Compound, Symmetry, System, Functional, Remark, Result, experiment
SnGe4Si, Cm, "neutral Sn-on-Ge antisite (site 8 of 8), 36-atom cell", LDA, -, theoretical largest Eg near the Fermi energy 0.247 eV; theoretical HOMO-LUMO gap 0.247 eV, -
K₂AgSb, "Cmcm, No. 63", "Se on the Sb site, 12.5% Se doping", r2SCAN50, -, theoretical largest Eg near the Fermi energy 1.634 eV; highest spin magnetic moment among all atomic sites 0.060 Bohr magnetons, -
Cs₃MnI₅, "I4/mcm, No. 140", -, optPBE-vdW, -, theoretical largest Eg near the Fermi energy 2.147 eV; theoretical HOMO-LUMO gap 2.147 eV, -
ordered Ga₀.₃₇₅Al₀.₆₂₅P₀.₇₅As₀.₂₅, "Pm, No. 6", -, r2SCAN, -, theoretical largest Eg near the Fermi energy 1.674 eV; theoretical HOMO-LUMO gap 1.674 eV, -
kawazulite (Bi₂Te₂Se), -, -, r2SCAN+D3(BJ), -, theoretical largest Eg near the Fermi energy 0.578 eV; theoretical HOMO-LUMO gap 0.578 eV, band gap = 0.3 eV (n-type)
wurtz-stannite AgCd₂GaS₄, -, "Al on the Cd site, 1 out of 8", HSE06, -, theoretical largest Eg near the Fermi energy 2.144 eV; theoretical HOMO-LUMO gap 0.000 eV, "undoped AgCd2GaS4 (orthorhombic, Pmn21): optical gap = 2.15 eV (300 K)"
Cd₅Hg₂Se₇, "P1, No. 1", "neutral Hg-site vacancy (site 1 of 2), periodic cell with 28 atoms", HSE06, -, theoretical largest Eg near the Fermi energy 1.207 eV; theoretical HOMO-LUMO gap 0.000 eV, -
magnesium sesquicarbide, "C2/m, No. 12", "Cd on the Mg site, 1 out of 24", HSE06, -, theoretical largest Eg near the Fermi energy 2.363 eV; theoretical HOMO-LUMO gap 2.363 eV, -
Bi₆As₂SbS₁₁, "Cm, No. 8", middle one of the dopant pairs, PBE0-1/3, -, theoretical largest Eg near the Fermi energy 2.073 eV; theoretical HOMO-LUMO gap 2.073 eV, -
cubic boron arsenide, -, "P on the B site, 1 out of 27", HSE06, -, theoretical largest Eg near the Fermi energy 1.115 eV; theoretical HOMO-LUMO gap 0.000 eV, "undoped BAs (cubic (zinc blende), F-43m): band gap = 1.82 eV (single crystal, 300 K, UV-visible absorption)"
ordered Hg₀.₁₂₅Zn₀.₈₇₅S₀.₈₇₅Te₀.₁₂₅, "Pm, No. 6", "Cl on the S site (site 4 of 7), 7.14% Cl doping", HSE06, -, theoretical largest Eg near the Fermi energy 1.133 eV; theoretical HOMO-LUMO gap 0.000 eV, -
ordered Sn₀.₀₆₂₅Ge₀.₁₈₇₅Si₀.₇₅, "Cm, No. 8", "neutral Si interstitial, periodic cell with 48 atoms", HISS, -, theoretical largest Eg near the Fermi energy 0.430 eV; theoretical HOMO-LUMO gap 0.430 eV, -
sulvanite-type Cu3VTe4, P-43m, -, HSE06, -, theoretical largest Eg near the Fermi energy 1.252 eV; theoretical HOMO-LUMO gap 1.252 eV, -
Zn7S5Se2, Imm2, -, r2SCAN+D3(BJ)-ATM, -, theoretical largest Eg near the Fermi energy 2.383 eV; theoretical HOMO-LUMO gap 2.383 eV, -
CuCNS, "P6₃mc, No. 186", "Ta on the Cu site, 1 out of 8", AM05+U, -, theoretical largest Eg near the Fermi energy 0.358 eV; theoretical HOMO-LUMO gap 0.061 eV, undoped CuCNS (P63mc): band gap = 3.6 eV
Zn₆SeTe₅, "Pm, No. 6", "neutral Zn-on-Te antisite defect (site 5 of 5), periodic cell with 24 atoms", HSE06, -, theoretical largest Eg near the Fermi energy 0.519 eV; theoretical HOMO-LUMO gap 0.000 eV, -
monocalcium aluminate, "P2₁/m, No. 11", "Cd on the Ca site, 1 out of 4", DD-r2SCANH, -, theoretical largest Eg near the Fermi energy 7.427 eV; theoretical HOMO-LUMO gap 7.427 eV, -
2H-tungsten ditelluride, "P6₃/mmc, No. 194", -, LDA, -, theoretical largest Eg near the Fermi energy 0.861 eV; theoretical HOMO-LUMO gap 0.861 eV, "WTe2 (6-layer polytype, Pmn21): band gap = 0.03 eV (film, doped, 2 layers, 10 K, ARPES)"
layered lithium niobite, -, -, PBEsol, -, theoretical largest Eg near the Fermi energy 2.095 eV; theoretical HOMO-LUMO gap 1.664 eV, -
ordered Ge₁.₅Si₁.₅N₄, "Cc, No. 9", "neutral Ge-site vacancy (site 1 of 3), periodic cell with 28 atoms", HSE06, -, theoretical largest Eg near the Fermi energy 2.768 eV; theoretical HOMO-LUMO gap 1.537 eV; net spin magnetic moment per cell 2 Bohr magnetons; highest spin magnetic moment among all atomic sites 0.698 Bohr magnetons, -
Ca2AlBiO6, P21/c, "Sb substituting for Bi, 1 in 4", PBEsol+D3(BJ), -, theoretical largest Eg near the Fermi energy 1.990 eV; theoretical HOMO-LUMO gap 1.990 eV, -
CsMgTlF₄, "I4mm, No. 107", -, HSE06, -, theoretical largest Eg near the Fermi energy 5.569 eV; theoretical HOMO-LUMO gap 5.569 eV, -
ordered Hg₀.₂₅Zn₀.₇₅Se₀.₇₅Te₀.₂₅, "P3m1, No. 156", "S on the Te site, 1 out of 4", HSE06, -, theoretical largest Eg near the Fermi energy 0.613 eV; theoretical HOMO-LUMO gap 0.613 eV, -
LuAG, "Ia3̄d, No. 230", "Y on the Lu site, 1 out of 12", EV93, -, theoretical largest Eg near the Fermi energy 5.225 eV; theoretical HOMO-LUMO gap 5.225 eV, "undoped Lu3Al5O12 (Ia-3d): optical gap = 7.28 eV (8 K, host exciton peak)"
chalcopyrite CuBSe₂, -, "Na on the Cu site, 1 out of 8", HSE06, -, theoretical largest Eg near the Fermi energy 2.416 eV; theoretical HOMO-LUMO gap 2.416 eV, -
Ag₂Ga₂Se₃Po, "C2, No. 5", -, DD-RSH-CAM, -, theoretical largest Eg near the Fermi energy 1.194 eV; theoretical HOMO-LUMO gap 1.194 eV, -
ZrSn₃S₆Se₂, "P3m1, No. 156", -, r2SCAN+D3(BJ), -, theoretical largest Eg near the Fermi energy 0.767 eV; theoretical HOMO-LUMO gap 0.767 eV, -
Fr₂Zn₂Te₃, "P1̄, No. 2", "Bi on the Te site (3-fold site), 1 out of 15", HSE06, "doubtful: a missing or small moment may come from starting with too little spin, or none", theoretical largest Eg near the Fermi energy 1.252 eV; theoretical HOMO-LUMO gap 0.000 eV, -
TeOSe, P21/m, "Sb substituting for Se, 1 in 8", HSE06+D3(BJ), doubtful, theoretical largest Eg near the Fermi energy 0.836 eV, -
PbFCl-type calcium hydride chloride, "P4/nmm, No. 129", "Y on the Ca site, 1 out of 8", PBEsol, "doubtful: the moment doesn't fit the electron count, so bands are partly filled on this k-mesh", theoretical largest Eg near the Fermi energy 3.519 eV; theoretical HOMO-LUMO gap 0.000 eV, -
ordered Cd₀.₂₅Zn₀.₇₅S₀.₇₅Te₀.₂₅, "Cm, No. 8", "P on the S site (site 3 of 3), 1 out of 12", sX-LDA, -, theoretical largest Eg near the Fermi energy 0.493 eV; theoretical HOMO-LUMO gap 0.000 eV; net spin magnetic moment per cell 1 Bohr magnetons; highest spin magnetic moment among all atomic sites 0.231 Bohr magnetons, -
Ba₅Ta₄O₁₅, "P3̄m1, No. 164", "Nb on the Ba site (site 1 of 3), 1 out of 5", DD-RSH-CAM, doubtful, theoretical largest Eg near the Fermi energy 2.506 eV, "undoped Ba5Ta4O15 (hexagonal layered perovskite, P-3m1): optical gap = 3.97 eV (powder, 298 K, UV-vis diffuse reflectance)"